Calculated properties

BaWO₄ (barium tungstate) in I4₁/amd, #141 by DD-r2SCANH -> calculated minimum direct energy gap 7.840 eV
InHf₃O in Cmcm, #63 by PBEsol -> E_form -1.18 eV/atom
TaMg₂N₃ in C2/m, #12 by PBEsol -> v_t (polycrystal) 4.431 km s⁻¹, Debye characteristic temperature from elastic data 668.9 K
TaNb3As2Bi2 in Cm by PET-MAD-S 1.6 (machine-learned potential) (remark: without LO-TO splitting) -> top zone-centre optical mode 266 cm^-1
MoPd3 in R-3m by HSEsol -> density of states N(E) averaged over approximately E_F ± 0.2 eV 0.768 states/eV per atom, ⟨v_F⟩ 5.046 10⁵ m/s
MoW₂Se₆ in P6̄m2, #187, (0001) in-plane biaxial strain of -0.75% by PBEsol+DMFT -> long-time d-shell moment in the paramagnet (maximum over sites) 0.076 μ_B, largest instantaneous d-shell magnetic moment 1.746 μ_B
C₂H₈Cl₂N₄S₂Zn in P1̄, #2 by rVV10 (remark: without LO-TO splitting) -> top zone-centre optical mode 3540 cm^-1
Sn₄PdRhBa₂ in Amm2, #38, (100) in-plane biaxial strain of -1.5% by PBEsol (remark: doubtful: the k-mesh, or the interpolation on it, may be too coarse) -> density of states N(E) averaged over approximately E_F ± 0.2 eV 0.437 states/eV per atom
MgBa₅Te₅S in Cm, #8 by HSE06 -> calculated VBM–CBM gap 2.31 eV
Sn₃TaS₂Se₆ in P2/m, #10 by r2SCAN+rVV10 -> E_form -0.56 eV/atom
MnRh2WO8 in Cmmm by PBEsol -> density of states N(E) averaged over approximately E_F ± 0.4 eV 0.447 states/eV per atom, spin polarisation near the Fermi level 16.14 %, maximum site-projected spin moment 2.274 μ_B
SrAuBi in I41md by PET-MAD-S 1.6 (machine-learned potential) -> V/N 30.9 Å³/atom; vs experimental value: SrAuBi (P63/mmc): volume 28.80 Å³/atom (diffraction)
Ti₅C₄ in I4/m, #87, fixed Ti₅N₄ cell by LDA -> density of states N(E) averaged over approximately E_F ± 0.2 eV 0.277 states/eV per atom
Heusler GaCo₂Fe, under 6 GPa by BEEF-vdW -> density of states N(E) averaged over approximately E_F ± 0.2 eV 0.262 states/eV per atom, ⟨v_F⟩ 6.354 10⁵ m/s, spin polarisation near the Fermi level 60.22 %, maximum site-projected spin moment 2.754 μ_B
Co₄RuNb in F4̄3m, #216 by TM -> net spin moment 1.07 μ_B/atom
Sn₂VTiS₈ in P3̄m1, #164 by rVV10 -> E_form -0.79 eV/atom
IrFe₃ in P4/mmm, #123 by TM -> density of states N(E) averaged over approximately E_F ± 0.2 eV 0.588 states/eV per atom, ⟨v_F⟩ 3.483 10⁵ m/s, spin polarisation near the Fermi level -6.50 %, maximum site-projected spin moment 2.755 μ_B
As₂O₅ (arsenic pentoxide) in P6₃/mmc, #194 by SOGGA11 -> hole eff. mass (directional harmonic avg.) 2.041 mₑ
Pb2SnNb3O9 in Cmmm by r2SCAN -> longest Sn–neighbour distance in the first coordination sphere 2.878 angstrom
GaTlF₆ in R3̄, #148 by vdW-DF-cx -> electron effective mass m* 0.56 mₑ
Ni6BBi2 in Fm-3m, +0.5% uniaxial strain along [110] by PET-OMAD-S (machine-learned potential) -> V/N 12.8 Å³/atom
Re₃V₄ in I4/mmm, #139 by r2SCAN -> calculated VBM–CBM gap 0.00 eV
WSnS₄ in R3m, #160 by HSE06 -> electron effective mass m* 0.38 mₑ
BiIn₃Au₂Ag₁₀ in Pmmm, #47 by MACE-MPA-0 (machine-learned potential) (remark: without LO-TO splitting) -> top zone-centre optical mode 136 cm^-1
CrRbTe₂ in C2/c, #15 by r2SCAN -> V/N 38.3 Å³/atom
AlBiLa₂O₆ in I4/m, #87 by r2SCAN -> V/N 13.6 Å³/atom
CS2 in P42/mnm, at 4 GPa by r2SCAN+rVV10 -> electron effective mass m* 0.74 mₑ
ZnCd₅S₄Te₂ in P3m1, #156 by Hartree-Fock -> calculated minimum direct energy gap 6.217 eV
La3Ga5SnO14 in P321, -2% biaxial strain in the (0001) plane by PBEsol (remark: doubtful) -> hole eff. mass (directional harmonic avg.) 3.417 mₑ
C₁₃H₉BrN₂O₂Te in P2₁/c, #14 by r2SCAN+D3(BJ) -> ρ_calc 2.337 g/cc, mean nearest-neighbor separation 1.238 angstrom, a 4.095 angstrom, unit cell dimension b 29.54 angstrom, length of lattice vector c 10.25 angstrom, lattice angle β of the conventional cell 97.17 degrees
Co₄Ni₃ in I4/mmm, #139 by MVS -> net spin moment 1.38 μ_B/atom
Ni₆FeW in P4/mmm, #123, under 7.5 GPa by r2SCAN -> V/N 10.9 Å³/atom